Calculated properties

| crystal | space group | system | functional | remark | result | measured |
|---|---|---|---|---|---|---|
| orthorhombic zinc tin nitride | Pna21 | - | HSE06 hybrid DFT | - | lattice thermal conductivity along a at 300 K by the Boltzmann equation in HSE06 45.64 W/(m K); lattice thermal conductivity along b at 300 K by the Boltzmann equation in HSE06 44.21 W/(m K); lattice thermal conductivity along c at 300 K by the Boltzmann equation in HSE06 47.66 W/(m K); free path beyond which half of the heat is carried at 300 K by the Boltzmann equation in HSE06 276.8 nm; mean lattice thermal conductivity with one isotope of each element at 300 K by the Boltzmann equation in HSE06 52.85 W/(m K); share of the heat-carrying phonons' scattering that is by four-phonon collisions at 300 K by the Boltzmann equation in HSE06 4.6 % | - |
| chalcopyrite SnMgP2 | - | - | HSE06 hybrid DFT | - | theoretical least direct gap 2.11 eV | - |
| GeSi7 | P-43m | - | DFT-LDA | - | reflectance at 58.4 nm by TDDFT 4.8 %; reflectance at 30.4 nm by TDDFT 0.16 %; depth of absorption at 58.4 nm by TDDFT 106.9 nm; depth of absorption at 30.4 nm by TDDFT 147.7 nm | - |
| SrZnO2 | Pnma | - | r2SCAN+rVV10 | - | volume 13.6 Å³ per atom | volume = 13.90 Å³/atom (diffraction) |
| La3AsS6 | Cmc21 | (131) face | r2SCAN+rVV10 | - | surface energy 0.64 J/m² | - |
| TaWB2 | Amm2 | - | the Boltzmann equation for a metal (r2SCAN, scaled by Ziman's formula, with PBEsol's spin-orbit correction) | - | phonon-limited resistivity at 77 K by Ziman's formula in r2SCAN, with any correction for spin-orbit coupling 1.68 μΩ cm | - |
| Nb2LiO5 | Cmcm | - | PBEsol+U | without LO-TO splitting | highest zone-center phonon 797 cm⁻¹ | - |
| SnNbTi2N | Cmcm | - | r2SCAN meta-GGA | - | density 7.00 g/cm³; energy above competing phases 53 meV/atom; cohesive energy 5.71 eV/atom; states at Fermi level 0.58 per eV per atom | - |
| CeRb2O3 | C2/m | - | r2SCAN meta-GGA | - | shear modulus 28 GPa; Young's modulus 74 GPa | - |
| AcGe2 | I41/amd | - | r2SCAN meta-GGA | - | bulk modulus 66 GPa | - |
| MoWZr | Imma | - | r2SCAN meta-GGA | - | volume 18.4 Å³ per atom | - |
| IrRhGd2 | Fm-3m | - | r2SCAN, with independent particles | - | film's extinction coefficient k at 193 nm 2.34; film's refractive index n at 193 nm 1.72; thickness for an optical density of 3 at 193 nm 46 nm | - |